- ZrAuGe2 in P4/mmm: DFT-LDA volume 17.2 Å³/atom
- CdGaAsTe in R3m: r2SCAN meta-GGA volume 28.4 Å³/atom
- Cs3AgF6 in P-1, at 4 GPa: PET-OMat-S (machine-learned potential) volume 20.4 Å³/atom
- Si7C in Amm2, -1% biaxial strain in the (010) plane: GFN1-xTB (tight binding) volume 18.8 Å³/atom
- Zr2RuHg in P4/mmm: optB86b-vdW volume 19.3 Å³/atom
- K4SeTe in P4/mmm: DFT (PBEsol) volume 40.5 Å³/atom
- TaSe2 (tantalum diselenide) in R-3m: rVV10 volume 23.2 Å³/atom; vs experiment: TaSe2 (P63/mmc): volume 21.58 Å³/atom (diffraction)
- GaAl7N4As4 in R3m: PET-OMAD-S (machine-learned potential) volume 15.9 Å³/atom
- Al2Cu3Ge in R-3m: DFT-LDA volume 13.4 Å³/atom
- Zr3MnO in Pm-3m: MACE-MPA-0 (machine-learned potential) volume 18.2 Å³/atom
- Cr2MoRh9 in P-3m1: DFT (PBEsol) volume 13.4 Å³/atom
- BaZn2Si2 in P-3m1: DFT (PBEsol) volume 22.7 Å³/atom